Computed values

* Sr2MgO2I2 (space group #12), (001)-plane biaxial strain: -1%: HSE06 volume 25.1 Å³ per atom
* carbon dioxide-I: LDA volume 12.4 Å³ per atom [experiment: volume = 14.82 Å³/atom (150 K, diffraction)]
* chromium(III) phosphate (space group #63), pressurized to 15 GPa: PBEsol volume 9.3 Å³ per atom [experiment: CrPO4 (Imma) at ambient pressure: volume = 11.74 Å³/atom (diffraction)]
* Pd5PtC2 (space group #5): r²SCAN+rVV10 volume 13.1 Å³ per atom
* WFe3Si2 (space group #123): SCAN+rVV10 volume 10.9 Å³ per atom
* Ga4AlN2As3 (space group #160), (0001)-plane biaxial strain: +1%: r2SCAN volume 18.0 Å³ per atom
* Ge2SnSiO8 (space group #44): r2SCAN volume 9.6 Å³ per atom
* Nb4VRh5 (space group #123): r2SCAN volume 15.2 Å³ per atom